formula & space group & theory & remark & volume [Å³ per atom] & observed \\
\hline
monoclinic Sr$_{2}$ZrPbO$_{6}$ & C2/m, no. 12 & SOGGA11 & - & 14.8 & - \\
monoclinic Ta$_{2}$OsIr$_{2}$NiZn$_{2}$ & C2, no. 5 & DFT-PBEsol & - & 14.3 & - \\
orthorhombic LaF$_{3}$ (lanthanum trifluoride) & Pmmn, no. 59 & DFT-PBEsol & - & 12.9 & LaF3 (P-3c1): volume 13.80 Å³/atom (diffraction) \\
tetragonal ScTiRuIn & P4mm, no. 99 & PET-MAD-S 1.6 (machine-learned potential) & - & 18.4 & - \\
tetragonal SrMoSe$_{4}$ & I4$_{1}$/amd, no. 141 & DFT-PBEsol & - & 31.9 & - \\
Hf4MnRh3 & P4/mmm & hybrid DFT (HSE06) & - & 16.8 & - \\
AgBiTe & C2/c & DFT (LDA) & doubtful: it relaxed to a cell whose proportions differ from the given one's by over 8% & 26.7 & - \\
CaAu4In2 & I4/mmm & N12 & - & 20.5 & - \\
orthorhombic InAl$_{2}$N$_{3}$ & Amm2, no. 38 & PET-OMAD-S (machine-learned potential) & - & 11.6 & - \\
rhombohedral CdSiH$_{6}$ & R$\bar{3}$, no. 148 & DFT-PBEsol & - & 9.1 & - \\
cubic ZnS (zinc sulphide) & Pm$\bar{3}$m, no. 221 & DFT (r2SCAN) & - & 16.0 & ZnS (4-layer polytype, P63mc): volume 19.81 Å³/atom (diffraction) \\
cubic Lu$_{3}$TlC & Pm$\bar{3}$m, no. 221 & PET-MAD-S 1.6 (machine-learned potential) & - & 21.4 & - \\